Computed values

rev-vdW-DF2 gives C15 ZrMo2 a shear modulus (isotropic average) of 57.7 GPa, an E (polycrystalline average) of 158 GPa, an aggregate Poisson's ratio of 0.367, a C11 of 263 GPa, a C12 of 164 GPa and a C13 of 164 GPa. Experiment gives ZrMo2 (Fd-3m) a shear modulus of 66.1 GPa (C15 Laves, polycrystal, sample with 5% Mo, corrected for porosity, ultrasonic pulse-echo).
r2SCANh gives Zr2SnC MAX phase [P63/mmc] a shear modulus (isotropic average) of 87.3 GPa, an E (polycrystalline average) of 216 GPa, an aggregate Poisson's ratio of 0.239, a C11 of 242 GPa, a C12 of 70.5 GPa and a C13 of 93.9 GPa. Measurements on it find a Young's modulus of 178 GPa.
PBE+D3 predicts that hexagonal LuMnO3 [P63cm] has a shear modulus (isotropic average) of 74.2 GPa, an E (polycrystalline average) of 193 GPa, an aggregate Poisson's ratio of 0.304, a C11 of 223 GPa, a C12 of 114 GPa and a C13 of 125 GPa.
vdW-DF-cx gives rocksalt CsF [Fm-3m] a shear modulus (isotropic average) of 10.7 GPa, an E (polycrystalline average) of 27.7 GPa, an aggregate Poisson's ratio of 0.300, a C11 of 48.4 GPa, a C12 of 10.4 GPa and a C13 of 10.4 GPa. In the lab, it shows a shear modulus of 9.61 GPa (NaCl structure, polycrystal, 298 K, Voigt-Reuss-Hill average of single-crystal constants, from single-crystal elastic constants), a Young's modulus of 25.41 GPa (NaCl structure, polycrystal, 298 K, Voigt-Reuss-Hill average of single-crystal constants, from single-crystal elastic constants), a Poisson's ratio of 0.318 (Voigt-Reuss-Hill average of Haussühl's measured elastic constants), a C11 of 44.06 GPa (NaCl structure, single crystal, 298 K, adiabatic, ultrasonic) and a C12 of 13.8 GPa (NaCl structure, single crystal, 298 K, adiabatic, ultrasonic).
revTPSS gives quartz-type GaAsO4 a shear modulus (isotropic average) of 20.9 GPa, an E (polycrystalline average) of 50.7 GPa, an aggregate Poisson's ratio of 0.211, a C11 of 45.5 GPa, a C12 of 14.5 GPa and a C13 of 17.7 GPa. In the lab, GaAsO4 (P3121) shows a C11 of 59.32 GPa (single crystal, Brillouin spectroscopy) and a C12 of 21.1 GPa (single crystal, Brillouin spectroscopy).
optB88-vdW predicts that Ti2GeC MAX phase [P63/mmc] has a shear modulus (isotropic average) of 105 GPa, an E (polycrystalline average) of 258 GPa, an aggregate Poisson's ratio of 0.226, a C11 of 285 GPa, a C12 of 80.5 GPa and a C13 of 97.4 GPa.
LAK gives A15 Mo3Si a shear modulus (isotropic average) of 133 GPa, an E (polycrystalline average) of 338 GPa, an aggregate Poisson's ratio of 0.271, a C11 of 461 GPa, a C12 of 138 GPa and a C13 of 138 GPa. Experiment gives it a Young's modulus of 294.2 GPa (293 K) and a C11 of 505 GPa (single crystal, nanoindentation).
r²SCAN predicts that CrOCl [Pmmn] has a shear modulus (isotropic average) of 22.1 GPa, an E (polycrystalline average) of 55.1 GPa, an aggregate Poisson's ratio of 0.249, a C11 of 184 GPa, a C12 of 31.6 GPa and a C13 of 7.3 GPa.
HSE06+D3 predicts that chalcopyrite CuInTe2 has a shear modulus (isotropic average) of 21.9 GPa, an E (polycrystalline average) of 57.9 GPa, an aggregate Poisson's ratio of 0.324, a C11 of 72.6 GPa, a C12 of 46.4 GPa and a C13 of 46.0 GPa. Measurements on it find a Young's modulus of 64 GPa (chalcopyrite, ultrasound) and a Poisson's ratio of 0.313.
HSE gives wurtzite CdS [P63mc] a shear modulus (isotropic average) of 18.5 GPa, an E (polycrystalline average) of 50.2 GPa, an aggregate Poisson's ratio of 0.359, a C11 of 85.4 GPa, a C12 of 49.6 GPa and a C13 of 42.3 GPa. Experiment gives CdS (P63mc) a shear modulus of 15 GPa (hexagonal, 293 K, polycrystal average from single-crystal data), a Young's modulus of 45 GPa, a Poisson's ratio of 0.364 (isotropic average of measured elastic constants), a C11 of 90.7 GPa, a C12 of 54.6 GPa (hexagonal, single crystal, 298 K) and a C13 of 51 GPa.
PBE0 predicts that Ti2SnC MAX phase has a shear modulus (isotropic average) of 111 GPa, an E (polycrystalline average) of 267 GPa, an aggregate Poisson's ratio of 0.207, a C11 of 311 GPa, a C12 of 89.6 GPa and a C13 of 66.8 GPa. Measurements on it find a shear modulus of 83.9 GPa, a Young's modulus of 207.4 GPa and a Poisson's ratio of 0.24.
rev-vdW-DF2 gives Ti3AlC2 MAX phase a shear modulus (isotropic average) of 130 GPa, an E (polycrystalline average) of 308 GPa, an aggregate Poisson's ratio of 0.184, a C11 of 362 GPa, a C12 of 77.7 GPa and a C13 of 72.5 GPa. Experimentally, it has a shear modulus of 124 GPa, a Young's modulus of 260 GPa (polycrystal, nanoindentation) and a Poisson's ratio of 0.2.
optB86b-vdW predicts that Ti2GaN [P63/mmc] has a shear modulus (isotropic average) of 113 GPa, an E (polycrystalline average) of 277 GPa, an aggregate Poisson's ratio of 0.221, a C11 of 310 GPa, a C12 of 83.0 GPa and a C13 of 104 GPa.
LAK gives rutile MnF2 a shear modulus (isotropic average) of 25.6 GPa, an E (polycrystalline average) of 70.8 GPa, an aggregate Poisson's ratio of 0.383, a C11 of 110 GPa, a C12 of 98.7 GPa and a C13 of 81.8 GPa. Experiment gives it a shear modulus of 31.65 GPa (rutile, 300 K, Hill average of single-crystal constants, pulse ultrasonic), a Poisson's ratio of 0.349 (rutile, 293 K, Hill average of single-crystal constants, pulse ultrasonic), a C11 of 102.4 GPa (rutile, single crystal, 300 K, ultrasonic velocity), a C12 of 81.6 GPa (rutile, single crystal, ultrasonic light diffraction) and a C13 of 70.9 GPa (295 K, average of earlier room-temperature measurements).
PBE0 predicts that fluorite-type BaF2 has a shear modulus (isotropic average) of 25.8 GPa, an E (polycrystalline average) of 67.4 GPa, an aggregate Poisson's ratio of 0.306, a C11 of 92.9 GPa, a C12 of 40.5 GPa and a C13 of 40.5 GPa. As measured, BaF2 (Fm-3m) has a shear modulus of 25.16 GPa (fluorite, single crystal, 295 K, Hill average of single-crystal constants, ultrasonic pulse), a Young's modulus of 65.4 GPa (298 K, Hill average of single-crystal elastic constants), a Poisson's ratio of 0.31 (cubic, 293 K, polycrystal average from single-crystal data), a C11 of 92 GPa (298 K, adiabatic) and a C12 of 41.57 GPa (single crystal, 298 K).
r2SCAN0 gives GaV4S8 [F-43m] a shear modulus (isotropic average) of 40.6 GPa, an E (polycrystalline average) of 101 GPa and an aggregate Poisson's ratio of 0.242.
r2SCAN0 predicts that TaV2 Laves phase [Fd-3m] has a shear modulus (isotropic average) of 91.0 GPa, an E (polycrystalline average) of 237 GPa, an aggregate Poisson's ratio of 0.304, a C11 of 312 GPa, a C12 of 147 GPa and a C13 of 147 GPa. When it is measured, the shear modulus is 47.8 GPa (10 K, resonant ultrasound spectroscopy) and the Poisson's ratio is 0.375 (300 K, resonant ultrasound spectroscopy). When TaV2 (alloy, Im-3m) is measured, the Young's modulus is 143.8 GPa (295 K, resonant ultrasound spectroscopy).
optB88-vdW gives NdB6 [Pm-3m] a shear modulus (isotropic average) of 109 GPa, an E (polycrystalline average) of 271 GPa, an aggregate Poisson's ratio of 0.243, a C11 of 461 GPa, a C12 of 33.2 GPa and a C13 of 33.2 GPa. Measurements on it find a C11 of 469 GPa (single crystal, 200 K, ultrasonic) and a C12 of 73 GPa (single crystal, 200 K, ultrasonic).
r²SCAN predicts that spinel ZnGa2O4 has a shear modulus (isotropic average) of 86.3 GPa, an E (polycrystalline average) of 226 GPa, a C11 of 269 GPa, a C12 of 160 GPa, a C13 of 160 GPa and a C33 of 269 GPa. Experiment gives it a Young's modulus of 227 GPa (polycrystal).
BEEF-vdW predicts that calcite CaCO3 has a shear modulus (isotropic average) of 32.5 GPa, an E (polycrystalline average) of 84.5 GPa, an aggregate Poisson's ratio of 0.300, a C11 of 141 GPa, a C12 of 51.4 GPa and a C13 of 47.4 GPa. In experiments on CaCO3 (R-3c), the shear modulus is 32 GPa (295 K, Voigt-Reuss-Hill average of measured elastic constants), the Young's modulus is 85 GPa (calcite), the Poisson's ratio is 0.314 (calcite, 298 K, Hill average of single-crystal stiffnesses, ultrasonic pulse), the C11 is 137.4 GPa (calcite, single crystal, 298 K), the C12 is 57.1 GPa (calcite, single crystal, 298 K) and the C13 is 53.32 GPa (calcite, single crystal, 348 K).
vdW-DF-cx predicts that antifluorite Be2B [Fm-3m] has a shear modulus (isotropic average) of 113 GPa, an E (polycrystalline average) of 268 GPa, an aggregate Poisson's ratio of 0.186, a C11 of 257 GPa, a C12 of 84.7 GPa and a C13 of 84.7 GPa. As measured, it has a shear modulus of 123 GPa (ceramic, ultrasonic velocity).
RPBE gives C-type Lu2O3 a shear modulus (isotropic average) of 66.9 GPa, an E (polycrystalline average) of 173 GPa, an aggregate Poisson's ratio of 0.290, a C11 of 216 GPa, a C12 of 97.8 GPa and a C13 of 97.8 GPa. In the lab, it shows a shear modulus of 69.31 GPa (Mn2O3 type, polycrystal, 293 K, 96% dense, resonance), a Young's modulus of 200 GPa (ceramic) and a Poisson's ratio of 0.287 (293 K).
PBE+U predicts that rock-salt CrN [Fm-3m] has a shear modulus (isotropic average) of 175 GPa, an E (polycrystalline average) of 423 GPa, an aggregate Poisson's ratio of 0.206, a C11 of 533 GPa, a C12 of 93.1 GPa and a C13 of 93.1 GPa. In the lab, it shows a Young's modulus of 400 GPa (B1-NaCl). In the lab, CrN (Fm-3m) shows a Poisson's ratio of 0.22 (film) and a C11 of 540 GPa (film, X-ray diffraction strain analysis of a polycrystalline coating).
LAK predicts that AuGa2 [Fm-3m] has a shear modulus (isotropic average) of 18.0 GPa, an E (polycrystalline average) of 49.2 GPa, an aggregate Poisson's ratio of 0.368, a C11 of 74.4 GPa, a C12 of 56.2 GPa and a C13 of 56.2 GPa.